Calculated properties

## perovskite VYO₃ (space group Pnma), Pb_Y, 1 in 8
BEEF-vdW results
electronic density of states near the Fermi level (within about 0.4 eV): 0.473 states/eV per atom
spin polarization around the Fermi energy: 99.54 %
net μ_spin per cell: 15 Bohr magnetons
largest on-site spin moment: 1.739 Bohr magnetons

## YInSnBr6 (space group P312)
PBEsol results
effective mass of electrons: 0.98 m₀

## MoWS₃Se (space group C2/m), 2D form, 1 layer
rVV10 results
remark: doubtful
conduction band minimum below the vacuum level: 4.02 eV

## rock-salt sodium bromide
r2SCAN results
calculated energy band gap: 5.01 eV
measured: band gap 7.1 eV

## Al₇Ag₄ (space group P1), neutral Nᵢ, 33-atom cell, Al-rich
LDA results
remark: doubtful: it includes the strain energy of another functional's geometry
defect formation energy: -1.39 eV

## YNa₂KBr₆ (space group R3)
PET-MAD-S 1.6 (machine-learned potential) results
formation enthalpy: -2.10 eV/atom

## Ba2CN2BrI (space group Cm), O substituting for N (site 1 of 2), 1 in 8
PBEsol results
remark: doubtful: the moment doesn't fit the electron count, so bands are partly filled on this k-mesh
calculated largest gap near E_F: 3.380 eV
calculated HOMO-LUMO gap: 0.000 eV

## Sc₅GeS₄ (space group I4/m)
LDA results
calculated energy band gap: 0.00 eV

## TiTaNbHfC₄ (space group P1̄)
MACE-MPA-0 (machine-learned potential) results
formation enthalpy: -0.81 eV/atom

## Ba2MgAu4Si3 (space group P-4m2), As substituting for Si (4-fold site), 1 in 12
HSE06 results
electronic density of states near the Fermi level (within about 0.4 eV): 0.343 states/eV per atom

## wolframite-type indium vanadate (space group P2/c), As_O (2-fold site), 1 in 16
MS-PBEl results
net μ_spin per cell: 1 Bohr magnetons
largest on-site spin moment: 0.957 Bohr magnetons

## Sr2AlGaP4O16 (space group C2/m)
SevenNet-0 (machine-learned potential) results
cell volume per atom: 13.1 Å³/atom

## wadsleyite (magnesium orthosilicate) (space group Imma), Bi_Mg (site 1 of 3), 1 in 8
DD-r2SCANH results
calculated HOMO-LUMO gap: 3.491 eV
net μ_spin per cell: 1 Bohr magnetons
largest on-site spin moment: 0.410 Bohr magnetons

## rorisite (CaFCl) (space group P4/nmm), neutral V_F, under +1.2% of biaxial strain in the (001) plane, 24-atom cell, from the pure elements
PBEsol results
defect formation energy: 6.48 eV

## NbHfCS (space group P6̄m2), Ti_Nb, 1 in 8
HISS results
electronic density of states near the Fermi level (within about 0.4 eV): 0.262 states/eV per atom

## Au₃LaSr (space group Cmcm), (001) facet, 9.1 Å film
HSE06 results
electronic density of states near the Fermi level (within about 0.2 eV): 0.502 states/eV per atom

## La2Fe4AsPN2 (space group Amm2)
r2SCAN results
formation enthalpy: -0.82 eV/atom

## Nb2Ir2GaSb (space group I-42d)
r2SCAN results
formation enthalpy: -0.68 eV/atom

## Al₂Au₈Mg (space group P1̄)
HISS results
electronic density of states near the Fermi level (within about 0.4 eV): 0.190 states/eV per atom

## SnCdAsSb (space group R3m)
PBEsol results
bulk modulus B: 45 GPa

## MnAsS₄ (space group C2/m)
r2SCAN+rVV10 results
average interlayer distance d: 5.733 Å

## CuPt₃Mn (space group Cmcm), (001) facet, 3.9 Å film
r2SCAN results
remark: not the ground state
surface energy per unit area: 2.07 J/m^2

## PdMg₃, (112̄0)-oriented slab, about 12 Å thick
r2SCAN results
remark: doubtful
electronic density of states near the Fermi level (within about 0.2 eV): 0.491 states/eV per atom

## KTaO₃ (potassium tantalate) (space group Pm3̄m), Cs_K, 25% Cs
TASK results
calculated largest gap near E_F: 3.062 eV
calculated HOMO-LUMO gap: 3.062 eV
measured: KTaO3 (Pm-3m): band gap 3.6 eV (n-type)